[evGW@r2SCAN] half-Heusler ZrPdSn: calculated min. direct gap = 1.742 eV
[HSE06+D3] TeBr3 (#8): calculated min. direct gap = 2.931 eV
[HSE06 hybrid DFT] alpha-PbO, under uniaxial strain of +1.6% in the [100] direction, other dimensions fixed: calculated min. direct gap = 3.188 eV [observed: unstrained PbO (P4/nmm): smallest direct gap = 2.84 eV (300 K, optical absorption)]
[r2SCANh] NaSrAlH6 (#216), sheared by +4.5% between the [001] and [110] axes: calculated min. direct gap = 3.800 eV, strain energy per atom = 1.890 meV per atom, shear stress = 1.199 GPa
[HSE06 hybrid DFT] InGaN2 (#160), (0001) biaxial strain, ε_∥ = +2%, ε_⊥ = 0: calculated min. direct gap = 1.116 eV [observed: In0.5Ga0.5N (alloy, wurtzite, P63mc): band gap = 1.75 eV (film, 295 K, optical absorption)]
[WC] BaCaTe2 (#194): calculated min. direct gap = 1.977 eV
[HSE06+D3(BJ)] SeOF2 (#1), at 1 GPa: calculated min. direct gap = 6.072 eV
[HLE16] PS (#15), at 1 GPa: calculated min. direct gap = 2.528 eV
[HSE06 hybrid DFT] PtSiS (#29): calculated min. direct gap = 2.298 eV, hole effective mass m_h* harmonically averaged over directions = 0.378 m_e
[HSE06 hybrid DFT] GaMoO4F (#129): calculated min. direct gap = 4.747 eV
[HSE06 hybrid DFT] K2CdSiS3Te (Cm): calculated min. direct gap = 2.560 eV
[GW (G0W0@HSE06)] CdS (#136), [110] axis strained uniaxially by -2.4%: calculated min. direct gap = 2.537 eV [observed: unstrained CdS (P63mc): band gap = 2.4 eV (bulk)]
[GW (G0W0@PBE)] LaYCN2O2 (#156), at 10 GPa: calculated min. direct gap = 5.229 eV
[M06-SX] Mg5ZnO6 (#155), (0001) biaxial strain, ε_∥ = +1%, ε_⊥ = 0: calculated min. direct gap = 4.701 eV
[r2SCAN0] BeZnTe2 (#31), under uniaxial strain of +2.4% in the [001] direction, other dimensions fixed: calculated min. direct gap = 3.653 eV
[HSE06 hybrid DFT] LiYC (#216): calculated min. direct gap = 1.452 eV, hole effective mass m_h* harmonically averaged over directions = 0.898 m_e